DFT results

HfWS$_{4}$ (space group C2/m); PBEsol (remark: doubtful: it includes the strain energy of another functional's geometry); formation energy: -1.03 eV/atom
CO$_{2}$ (space group Pbcn); optB88-vdW; energy relative to the Cmce structure: 5.70 meV/atom
NiAs-type MgS (space group P63/mmc); HSE06; calculated band gap: 4.47 eV
CrB-type NbB, (001) in-plane biaxial strain of +2.25%, no out-of-plane cell relaxation; AM05; density of states within about 0.2 eV of the Fermi level: 0.266 states/eV per atom; mean Fermi velocity: 5.553 10⁵ m/s
Sr$_{2}$ZrNbO$_{6}$ (space group C2/m); SevenNet-0 (machine-learned potential); formation energy: -3.00 eV/atom
Ta2Sn2S7Se (space group P3m1); r2SCAN+D3(BJ); density of states within about 0.4 eV of the Fermi level: 0.304 states/eV per atom
Hf$_{4}$MnRh$_{3}$ (space group P4/mmm), uniaxial strain ∥ [110]: +2.4%; r2SCAN-L; density of states within about 0.2 eV of the Fermi level: 0.580 states/eV per atom
Sr3CdSb2O9 (space group P-3m1); PET-OMat-S (machine-learned potential) (remark: without LO-TO splitting); highest zone-center phonon frequency: 775 cm-1
CdMgZn$_{3}$O$_{5}$ (space group P1), ε = +2.4% along [010], all other strain components zero; r2SCAN; energy relative to the unstrained cell: 4.363 meV/atom; uniaxial stress, positive in tension: 4.679 GPa
MgCd$_{2}$HgTe$_{4}$ (space group P3m1), ordering with P3m1 symmetry, 20% of pairs unlike; HSE06; volume: 35.0 Å³/atom
CrNi$_{8}$ (space group I4/mmm); PBEsol; density of states within about 0.2 eV of the Fermi level: 1.466 states/eV per atom; spin polarisation near the Fermi level: -22.62 %; largest spin moment on one atom: 0.192 μB
dolomite (CaMgC$_{2}$O$_{6}$), uniaxial strain ∥ [11$\bar{2}$0]: +0.8%; HSE06; calculated band gap: 7.20 eV
hcp Ru (space group P63/mmc), +2.25% shear strain between [1-100] and [0001]; PBEsol+DMFT; calculated band gap: 0.00 eV; vs measured: unstrained Ru (P63/mmc): band gap 0 eV (a metal, no gap)
C$_{9}$H$_{7}$P$_{3}$ (space group P$\bar{1}$); HSE06+D3(BJ) (remark: doubtful: it includes the strain energy of another functional's geometry); formation energy: 0.32 eV/atom
La$_{3}$Al$_{2}$In$_{4}$ (space group C2/m); r2SCAN; bulk modulus: 56 GPa
Tl2SbBi (space group F-43m); PET-OMat-S (machine-learned potential); highest zone-centre vibration of the computed cell: 125.0 cm⁻¹; energy relative to the P-4m2 order: 1.148 meV/atom
h-ZrRuP (space group P$\bar{6}$2m), +1% (11$\bar{2}$0) biaxial strain; PBEsol (remark: doubtful: the average over energy may be far from the value at the Fermi level itself, and can even change the other way); density of states within about 0.2 eV of the Fermi level: 0.636 states/eV per atom
CoI$_{3}$ (space group C2/m), uniaxial strain ∥ [010]: -0.8%; r2SCAN+rVV10 (remark: doubtful); mean electron effective mass: 1.26 m_e
Rb2KAs (space group P63/mmc), -0.5% biaxial strain in the (0001) plane; r2SCAN; volume: 40.4 Å³/atom
UMo$_{2}$ (space group Cmcm); HSE06; density of states within about 0.4 eV of the Fermi level: 1.146 states/eV per atom
Sc$_{6}$IrCo$_{5}$ (space group Cmmm), ε = +4.5% along [001], all other strain components zero; r2SCAN; net magnetic moment: 0.12 μB/atom
Ta$_{4}$AlSn (space group I422); LDA; formation energy: 0.06 eV/atom
Sr$_{3}$Au$_{2}$Sn$_{3}$Pb (space group P$\bar{1}$), ordering with P1 symmetry, 0% of pairs unlike; optB88-vdW (remark: doubtful: it includes the strain energy of another functional's geometry); formation energy: -0.56 eV/atom
Pt$_{4}$Cu$_{3}$ (space group R3), uniaxial strain ∥ [1$\bar{1}$00]: -1.5%; PET-MAD-S 1.6 (machine-learned potential); energy relative to the unstrained cell: 1.546 meV/atom; uniaxial stress, positive in tension: -2.385 GPa
Ag$_{7}$Cu (space group Pmmm); LDA; density of states within about 0.2 eV of the Fermi level: 0.264 states/eV per atom
Ni6ZnGe (space group P-6m2); MACE-MPA-0 (machine-learned potential); elastic constant C44: 46.26 GPa; Poisson's ratio (Hill average): 0.345; longitudinal speed of sound in a polycrystal: 5.273 km/s; transverse speed of sound in a polycrystal: 2.565 km/s; elastic Debye temperature: 381.2 K
Ti5C4N (space group Immm), +2.25% biaxial strain in the (010) plane; GFN1-xTB (tight binding); volume: 10.0 Å³/atom
Fe5Si7 (space group I4mm), -2% biaxial strain in the (001) plane; PBEsol; net magnetic moment: 0.17 μB/atom
C$_{7}$H$_{5}$IO$_{2}$ (space group P2$_{1}$), under an applied pressure of 3 GPa; r2SCAN+rVV10+SOC; volume: 10.1 Å³/atom; vs measured: C7H5IO2 (P21) at ambient pressure: volume 11.98 Å³/atom (153 K, diffraction)
TiMnO$_{3}$-II; rigid-ion Morse (force field); volume: 10.8 Å³/atom; vs measured: TiMnO3 (R-3): volume 10.89 Å³/atom (diffraction)
ordered Sc$_{4.5}$Al$_{1.5}$N (space group P$\bar{3}$m1), -1.5% (0001) biaxial strain; PBEsol; calculated band gap: 0.00 eV
LaCoGe (space group P4/nmm), -0.75% (001) biaxial strain; PBEsol+DMFT; largest lasting moment of a d shell in the paramagnet: 0.391 μB; largest instantaneous moment of a d shell: 1.459 μB; mass enhancement of the quasiparticles: 1.676